First-principles data

Compound  Symmetry  System  experiment  Method  Remark  Result
FeGe4O4  Ibam  -  -  r²SCAN+rVV10  -  density 4.911 g cm⁻³; average nearest-neighbor distance 1.807 Å; lattice parameter c 6.306 Å; mean distance between the Ge site and its first-shell neighbors 1.750 Å
LaRhSiP  P4/nmm  -  -  DFT-PBEsol  -  average volume per atom 19.4 Å³ per atom
Hg2Cu2S3Te  Cm  -  -  DFT (r2SCAN)  -  average distance from the Cu site to its 4 nearest neighbors 2.380 Å
Ba2CaRuS6  I4/m  -  -  DFT-PBEsol  -  average volume per atom 23.1 Å³ per atom
RhSnTe  P2_1/c  -  -  hybrid DFT (HSE06)  -  cell parameter a 6.680 Å; cell length b 6.602 Å; lattice parameter c 6.769 Å; density 8.747 g cm⁻³; average nearest-neighbor distance 2.617 Å; angle β between the conventional lattice vectors a and c 117.3 degrees
kyanite (Al2SiO5)  P-1  +3% uniaxial strain along [010]  unstrained Al2SiO5 (P-1): volume = 9.17 Å³/atom (diffraction)  hybrid DFT (HSE06)  -  average volume per atom 9.3 Å³ per atom
Mo5Ag3Ni2  Cm  at 10 GPa  -  DFT (r2SCAN)  -  cell parameter a 10.63 Å; cell length b 2.603 Å; lattice parameter c 10.42 Å; density 10.63 g cm⁻³; average nearest-neighbor distance 2.570 Å; average distance from the Ag site to its 12 nearest neighbors 2.760 Å
MoReSe4  -  sheet, +0.5% uniaxial strain along a shortest lattice vector  -  DFT (r2SCAN)  -  transverse in-plane strain ε_trans -0.096 %
Al2Ga2PAs3  F-43m  -  -  PET-OMAD-S (machine-learned potential)  -  calculated Vickers hardness (empirical relation) 5.670 GPa; longitudinal sound speed in the polycrystalline material 5.309 km s⁻¹; vt (polycrystal) 2.987 km s⁻¹; ΘD (elastic) 352.3 K
PtPdSi2  P2_1/m  +1.2% biaxial strain in the (010) plane  -  DFT-PBEsol  -  average volume per atom 14.9 Å³ per atom
T′-type La3Ni2O6  -  +2.4% biaxial strain in the (001) plane, other dimensions held  -  SevenNet-0 (machine-learned potential)  -  strain-induced change in total energy 12.19 meV per atom; average in-plane stress (σxx + σyy)/2 (tensile > 0) 5.660 GPa
AgSn2Se3  C2/c  -  -  WC  doubtful: it includes the strain energy of another functional's geometry  ΔE vs. Immm order 7.865 meV per atom
Fe7Ir  P4/mmm  -  -  DFT-PBEsol  without LO-TO splitting  highest optical phonon frequency at Γ 316 cm⁻¹
CsHgN3O6  R3  -3% biaxial strain in the (0001) plane  -  rSCAN  -  calculated minimum direct band gap 2.489 eV
InSbSe4  P-1  -  -  MACE-MPA-0 (machine-learned potential)  doubtful: it includes the strain energy of another functional's geometry  ΔE vs. P2/m order -30.45 meV per atom
Nb2IrAl5  C2/m  -  -  HSE03  -  calculated bandgap 0.00 eV